At the DFT (LDA) level, Bi2SeTe2 [R3m] shows an elastic constant C33 of 57.96 GPa, an elastic constant C44 of 37.74 GPa and a Poisson's ratio (Hill average) of 0.251.

According to DFT-PBEsol, Mg2O8Pd3 [P63mc] has an elastic constant C33 of 138.4 GPa, an elastic constant C44 of 42.28 GPa, a Poisson's ratio (Hill average) of 0.327, a longitudinal speed of sound in a polycrystal of 5.994 km/s, a transverse speed of sound in a polycrystal of 3.038 km/s and an elastic Debye temperature of 455.2 K.

At the DFT-PBE level, alpha-quartz germanium dioxide [P3221] shows an elastic constant C33 of 100.3 GPa, an elastic constant C44 of 32.21 GPa, a Poisson's ratio (Hill average) of 0.243, a longitudinal speed of sound in a polycrystal of 4.258 km/s, a transverse speed of sound in a polycrystal of 2.482 km/s and an elastic Debye temperature of 338.7 K. Experiment gives it a C33 of 118.8 GPa (single crystal, Brillouin scattering), a C44 of 38.6 GPa (single crystal, Brillouin scattering), a longitudinal speed of sound of 4.1 km/s (α-quartz, polycrystal) and a transverse speed of sound of 2.55 km/s (α-quartz, polycrystal). Experiment gives GeO2 (amorphous, vitreous) a Poisson's ratio of 0.197 (298 K). Experiment gives GeO2 (rutile, P42/mnm) a Debye temperature of 773.3 K (293 K, from elastic constants, Hill average of single-crystal elastic constants, ultrasonic pulse).

According to DFT-PBE, ordered Sc0.5In0.5N [P3m1] has an elastic constant C33 of 162.4 GPa and an elastic constant C44 of 47.09 GPa.

According to DFT-PBEsol, ordered Cd0.5Zn0.5SnO3 [R3] (ordered R3 structure with 54% unlike-atom pairs) has an elastic constant C33 of 149.5 GPa, an elastic constant C44 of 37.76 GPa, a highest zone-centre vibration of the computed cell of 654.6 cm⁻¹ and an energy relative to the R3 order with 46% unlike pairs of 39.91 meV/atom.

At the PBE+D3 level, sulfur [P3121] shows an elastic constant C33 of 115.4 GPa, an elastic constant C44 of 6.65 GPa and a Poisson's ratio (Hill average) of 0.266. Experiment gives S (amorphous, glassy) a Poisson's ratio of 0.379 (273 K).

According to DFT-PBE, wurtzite ZnO [P63mc] has an elastic constant C33 of 196.6 GPa, an elastic constant C44 of 36.95 GPa, a Poisson's ratio (Hill average) of 0.356, a longitudinal speed of sound in a polycrystal of 5.814 km/s, a transverse speed of sound in a polycrystal of 2.748 km/s and an elastic Debye temperature of 397.6 K. Experimentally, it has a C33 of 210.9 GPa (zincite, single crystal, 298 K), a C44 of 42.3 GPa (single crystal), a Poisson's ratio of 0.353 (wurtzite, single crystal, average computed from measured stiffnesses), a longitudinal speed of sound of 6350 m/s, a transverse speed of sound of 3 km/s and a Debye temperature of 400 K (wurtzite, 300 K).

At the DFT-r2SCAN level, ScGaAl2Sb4 [P4/mmm] shows an elastic constant C33 of 89.98 GPa, an elastic constant C44 of 6.69 GPa and a Poisson's ratio (Hill average) of 0.365.

At the DFT-PBEsol level, tungsten digermanide [P6222] shows an elastic constant C33 of 374.0 GPa, an elastic constant C44 of 101.0 GPa, a Poisson's ratio (Hill average) of 0.264, a longitudinal speed of sound in a polycrystal of 5.208 km/s, a transverse speed of sound in a polycrystal of 2.948 km/s and an elastic Debye temperature of 396.3 K.

According to DFT-PBE, LiO6SbSr3 [R-3c] has an elastic constant C33 of 172.1 GPa, an elastic constant C44 of 40.17 GPa, a Poisson's ratio (Hill average) of 0.273, a longitudinal speed of sound in a polycrystal of 5.411 km/s, a transverse speed of sound in a polycrystal of 3.026 km/s and an elastic Debye temperature of 411.4 K.

According to BLYP, C3Si7 [R3m] has an elastic constant C33 of 298.3 GPa, an elastic constant C44 of 70.00 GPa, a Poisson's ratio (Hill average) of 0.214, a Vickers hardness (empirical estimate) of 10.99 GPa, a longitudinal speed of sound in a polycrystal of 8.739 km/s and a transverse speed of sound in a polycrystal of 5.274 km/s.

At the DFT-PBE level, Cs2TiF6 [P-3m1] shows an elastic constant C33 of 21.72 GPa, an elastic constant C44 of 5.73 GPa, a Poisson's ratio (Hill average) of 0.320, a longitudinal speed of sound in a polycrystal of 2.620 km/s, a transverse speed of sound in a polycrystal of 1.348 km/s and an elastic Debye temperature of 165.9 K.

At the DFT-PBE level, hexagonal cadmium telluride shows an elastic constant C33 of 63.51 GPa, an elastic constant C44 of 11.34 GPa, a Poisson's ratio (Hill average) of 0.333, a longitudinal speed of sound in a polycrystal of 3.105 km/s, a transverse speed of sound in a polycrystal of 1.554 km/s and an elastic Debye temperature of 157.3 K. Measurements on CdTe (F-43m) find a Debye temperature of 160 K (calorimetric, limit T to 0 K). Measurements on CdTe (zincblende, F-43m) find a Poisson's ratio of 0.41, a longitudinal speed of sound of 3.4 km/s (300 K) and a transverse speed of sound of 1.7 km/s (300 K).

According to DFT (LDA), magnesium silicon nitride [P3m1] has an elastic constant C33 of 340.3 GPa, an elastic constant C44 of 63.84 GPa, a Poisson's ratio (Hill average) of 0.268, a longitudinal speed of sound in a polycrystal of 9.481 km/s, a transverse speed of sound in a polycrystal of 5.335 km/s and an elastic Debye temperature of 802.2 K. Experiment gives MgSiN2 (Pna21) a Poisson's ratio of 0.246 (powder), a longitudinal speed of sound of 10.33 km/s (polycrystal), a transverse speed of sound of 5.99 km/s (polycrystal) and a Debye temperature of 900 K (polycrystal, from elastic constants).

According to DFT-PBE, wurtzite beryllium oxide has an elastic constant C33 of 461.9 GPa and an elastic constant C44 of 136.9 GPa. As measured, BeO (P63mc) has a C33 of 491.6 GPa (wurtzite, single crystal, 298 K, adiabatic) and a C44 of 153 GPa (bromellite, 298 K).

At the PBE+D4 level, cesium iodide [P63/mmc] (P = 1 GPa) shows an elastic constant C33 of 23.42 GPa and an elastic constant C44 of 10.95 GPa.

At the DFT-PBE level, wurtzite cadmium sulfide [P63mc] shows an elastic constant C33 of 86.68 GPa, an elastic constant C44 of 14.84 GPa, a Poisson's ratio (Hill average) of 0.356, a longitudinal speed of sound in a polycrystal of 4.089 km/s, a transverse speed of sound in a polycrystal of 1.933 km/s and an elastic Debye temperature of 218.3 K. In the lab, it shows a C33 of 91.83 GPa (wurtzite, single crystal, 300 K, adiabatic), a C44 of 14.58 GPa (wurtzite, single crystal, 300 K, adiabatic), a Poisson's ratio of 0.38 (hexagonal, polycrystal, 293 K), a longitudinal speed of sound of 4.47 km/s, a transverse speed of sound of 1.84 km/s (wurtzite) and a Debye temperature of 220 K (wurtzite).

According to DFT-PBEsol, 2H-gallium arsenide has an elastic constant C33 of 152.4 GPa, an elastic constant C44 of 33.25 GPa, a Poisson's ratio (Hill average) of 0.257, a Vickers hardness (empirical estimate) of 6.196 GPa, a longitudinal speed of sound in a polycrystal of 4.904 km/s and a transverse speed of sound in a polycrystal of 2.804 km/s. In the lab, GaAs (F-43m) shows a Poisson's ratio of 0.24, a Knoop hardness of 731 kgf/mm² (298 K), a longitudinal speed of sound of 5.24 km/s and a transverse speed of sound of 3.35 km/s (300 K).

According to DFT-PBEsol, Al3C3Sc [P-6m2] has an elastic constant C33 of 228.1 GPa, an elastic constant C44 of 2.60 GPa and a Poisson's ratio (Hill average) of 0.421.

At the DFT (LDA) level, IPW [P-6m2] shows an elastic constant C33 of 184.0 GPa and an elastic constant C44 of 41.90 GPa.

According to DFT-PBEsol, Co2RuSi6 [P-3m1] has an elastic constant C33 of 297.6 GPa and an elastic constant C44 of 72.28 GPa.

At the DFT-PBEsol level, ordered InCl0.5Br0.5 [R-3m] shows an elastic constant C33 of 22.73 GPa, an elastic constant C44 of 13.08 GPa, a Poisson's ratio (Hill average) of 0.381, a longitudinal speed of sound in a polycrystal of 2.579 km/s, a transverse speed of sound in a polycrystal of 1.129 km/s and an elastic Debye temperature of 119.0 K.

At the DFT-r2SCAN level, In2AlSb3 [I-4m2] shows an elastic constant C33 of 71.92 GPa, an elastic constant C44 of 32.15 GPa, a Poisson's ratio (Hill average) of 0.281, a Vickers hardness (empirical estimate) of 3.821 GPa, a longitudinal speed of sound in a polycrystal of 4.002 km/s and a transverse speed of sound in a polycrystal of 2.209 km/s.

According to DFT (LDA), ordered AlP0.5As0.5 [P3m1] has an elastic constant C33 of 159.5 GPa, an elastic constant C44 of 38.77 GPa, a Poisson's ratio (Hill average) of 0.273, a Vickers hardness (empirical estimate) of 6.663 GPa, a longitudinal speed of sound in a polycrystal of 6.710 km/s and a transverse speed of sound in a polycrystal of 3.750 km/s.